DFT results

magnesium metasilicate (MgSiO3) (space group Ibam) by DFT-PBEsol => transverse wave speed c_T in a polycrystalline solid 3.699 km/s, Θ_D (elastic) 514.7 K; vs measured: MgSiO3 (Pbca): Debye temperature 732 K (single crystal, from elastic constants, mean sound speed from measured single-crystal elastic constants); MgSiO3 (perovskite, Pnma): transverse speed of sound 6.69 km/s (298 K, isotropic average)
Nb6IrRh intermetallic (space group Pm-3) by PET-OMAD-S (machine-learned potential) => transverse wave speed c_T in a polycrystalline solid 2.728 km/s, Θ_D (elastic) 355.8 K